Computed values

NbO8TaV2 in P-1, in the ferromagnetic phase; DFT (PBE); lattice parameter a 4.744 Å; unit cell dimension b 5.596 Å; lattice parameter c 5.610 Å; density ρ 6.214 g/cm3; average nearest-neighbour interatomic distance 1.997 Å
MgGe3O4 in P4mm; DFT-LDA; average volume per atom 14.0 Å^3/atom
BGa4InN6 in P3m1; DFT (PBEsol); E_f -0.37 eV atom⁻¹
Se5TaV in I4mm, at 2 GPa; rev-vdW-DF2; average volume per atom 35.3 Å^3/atom
LiNO3 in R-3c; DFT (PBEsol); lowest zone-center optical phonon frequency (negative if imaginary) 132.5 1/cm; direction-averaged optical dielectric constant 2.714; orientationally averaged refractive index in the long-wavelength limit 1.647; birefringence (n_e − n_o) -0.283 [observed: refractive index 1.735 (at 589 nm, in the basal plane)]
C3Ge3Si5Ta in P3m1; GFN1-xTB (tight binding); average volume per atom 16.4 Å^3/atom
AlCoCu2 in P3m1, at 10 GPa; RPBE; mean density of states in a window of roughly ±0.2 eV centred on E_F 0.693 states/eV per atom; ⟨v_F⟩ 3.208 10⁵ m/s; spin polarization around the Fermi energy -34.42 %; maximum atom-resolved spin moment 0.885 μ_B
lanthanum scandate in P3m1; HSE06 hybrid DFT; theoretical VBM–CBM gap 5.11 eV [observed: LaScO3 (Pnma): band gap 6.0 eV (onset of optical conductivity)]